Simulation summary

1. BaAg2Al2 in P4/nmm: DFT-r2SCAN volume 24 Å³ per atom
2. Pd$_{2}$Ir$_{3}$La in P6/mmm, #191: DFT-r2SCAN volume 18 Å³ per atom
3. Bi$_{4}$Ca$_{3}$Sr$_{2}$ in P2$_{1}$/c, #14: r2SCAN+rVV10 volume 34 Å³ per atom
4. C$_{10}$H$_{8}$CaCuO$_{11}$ in C2/c, #15: r2SCAN+rVV10 volume 10 Å³ per atom
5. BiHgN in P-1: r2SCAN+rVV10 volume 30 Å³ per atom
6. Au$_{2}$Hf$_{4}$CN in P-3m1, #164: DFT-r2SCAN volume 16 Å³ per atom
7. HfY$_{3}$Tl$_{3}$Te$_{8}$ in R-3m, #166: r2SCAN+rVV10 volume 35 Å³ per atom
8. Fe2TiO4 in C2/c: r2SCAN+U volume 11 Å³ per atom [measured: Fe2TiO4 (Fd-3m): volume 11.14 Å³/atom (diffraction)]
9. GaInNi$_{4}$Zr$_{2}$ in P-3m1, #164: DFT-r2SCAN volume 15 Å³ per atom
10. CsNdNb2O7 in Pmc21: DFT-r2SCAN volume 15 Å³ per atom [measured: volume 15.13 Å³/atom (diffraction)]
11. Nb2NiPd9 in P4/mmm: DFT-r2SCAN volume 15 Å³ per atom
12. InPdSb in P4$_{2}$/mmc, #131: DFT-r2SCAN volume 23 Å³ per atom